According to AM05, ZrSnS4 (P-3m1, trigonal) has a calculated minimum direct band gap of 1.470 eV.

According to PBEsol, Al2YLaO6 (I-42m, tetragonal) (-2.4% uniaxial strain along [100]) has an atomic volume of 10.3 A^3/atom.

According to PBEsol, wurtzite InP (P63mc) (+4.5% uniaxial strain along [0001]) (remark: doubtful: the gap is so narrow that the bands may be inverted) has an effective mass of electrons of 0.03 m_0. In the lab, InP (P63mc) shows an electron mass of 0.078 m_e (nanostructure, along c, magneto-photoluminescence up to 29 T).

According to r2SCAN, NiCo7Ta4 (C2/m, monoclinic) (remark: doubtful: it includes the strain energy of another functional's geometry) has a formation enthalpy of -0.09 eV/atom.